Simulation summary

When Zn(OH)Cl in P2₁ is calculated with r²SCAN, the mean atomic volume is 15.7 Å^3/atom.
When LaRhGe3 in I4mm is calculated with GGA-PBEsol, the average linear CTE at 300 K from full quasi-harmonic PBEsol calculations is 10.6 ×10⁻⁶ K⁻¹ and the degree of compensation of positive thermal expansion by NTE modes at T = 300 K, calculated with PBEsol is 0.0 %.
When BaFe3InO7 in P312 is calculated with r²SCAN, the calculated density is 5.26 g/cm^3, the decomposition energy ΔEd (compound minus competing phases) is 12 meV/atom and the energy of cohesion is 5.18 eV per atom.
When AcRuO₃ in Pm3̄m is calculated with r²SCAN (remark: the magnetic order is undecided), the largest site-resolved magnetic moment is 0.52 μ_B, the μ0M is 0.00 T, the spin polarization ratio at the Fermi energy (absolute value) is 0.0 % and the energy change from FM to the most stable non-FM ordering is -3 meV per magnetic atom.
We ran r²SCAN on Tl3ScF6 in Cc and found that its calculated density is 6.99 g/cm^3, its decomposition energy ΔEd (compound minus competing phases) is 17 meV/atom and its energy of cohesion is 4.41 eV per atom.
When cobalt tetrafluoride (CoF₄) in P2₁/c is calculated with PBE+U, the enthalpy of formation is -1.82 eV per atom.
We ran r2SCAN+rVV10 on titanium nitride bromide (TiNBr) in Pca2₁ (gap: HSE06, wavelength: 589, thickness: 500) and found that its calculated EP at the smallest direct gap is 0.00 eV.
When Sr₃CaHfO₆ in R3̄c (compare: mixture) is calculated with LDA against the same mixture, the ΔE_LDA vs. competing-phase mixture is 41 meV/atom.
When Fe₃SbAs₂O₁₂ in I4₁md is calculated with r2SCAN+U, the calculated band-gap energy is 1.34 eV.
We ran r²SCAN on BaRu₂Ge₂ in Fddd and found that its mean atomic volume is 21.6 Å^3/atom.
When RbBaNiO₃ in P2₁/m is calculated with r2SCAN+U, the enthalpy of formation is -1.76 eV per atom.
We ran r2SCAN+D4 on lutetium oxyhydroxide (LuO(OH)) in Pnma and found that its mean atomic volume is 10.2 Å^3/atom.
We ran GGA-PBE on KGaS2 in C2 (no spin) and found that its calculated density is 2.68 g/cm^3 and its energy of cohesion is 3.38 eV per atom.
When La₂MgZn₂ in P4/mbm is calculated with r²SCAN, the calculated density is 5.32 g/cm^3, the decomposition energy ΔEd (compound minus competing phases) is 43 meV/atom, the energy of cohesion is 2.76 eV per atom and the density of states at the Fermi level is 0.88 per eV per atom.
When Cs₃MnO₃ in P1̄ is calculated with r²SCAN, the mean atomic volume is 23.6 Å^3/atom.
We ran HSE on orthorhombic-I zirconia and found that its mean atomic volume is 11.2 Å^3/atom. As measured, ZrO2 (P21/c) has a volume of 11.72 Å³/atom (diffraction).
We ran HSE on CdMnS2 in R3m and found that its calculated band-gap energy is 2.66 eV. Measurements on Mn0.5Cd0.5S (alloy) find an optical gap of 2.24 eV (powder, direct-gap plot, (αhν)^2, diffuse reflectance Tauc plot).
We ran r²SCAN on ThGeSi in P-6m2 and found that its K0 is 100 GPa.
When AuNO₃ in I4̄2m is calculated with r2SCAN+rVV10, the mean atomic volume is 14.8 Å^3/atom.
When ThOsO₄F₄ in F4̄3m is calculated with G0W0 with the Bethe-Salpeter equation (from r2SCAN), the calculated G0W0+BSE optical gap is 3.23 eV, the lowest zero-momentum exciton energy EX (G0W0/BSE) is 3.23 eV and the calculated exciton binding energy included in the optical gap is 3.03 eV.
We ran r²SCAN on BaSi2 in P6/mmm and found that its enthalpy of formation is -0.39 eV per atom. As measured, BaSi2 (Pnma) has a formation enthalpy of -36.6 kcal/mol (298 K).
We ran HSE on silver perrhenate (AgReO₄) in I4₁/amd and found that its calculated band-gap energy is 4.30 eV.
When chalcopyrite AgInSe2 in I-42d is calculated with r2SCAN+rVV10, the reaction energy for loss of selenium as a solid is 0.62 eV per atom and the mass fraction released as Se in the first step is 8.3 %.
When La₄CdPb in P6̄m2 is calculated with r²SCAN, the mean atomic volume is 33.2 Å^3/atom.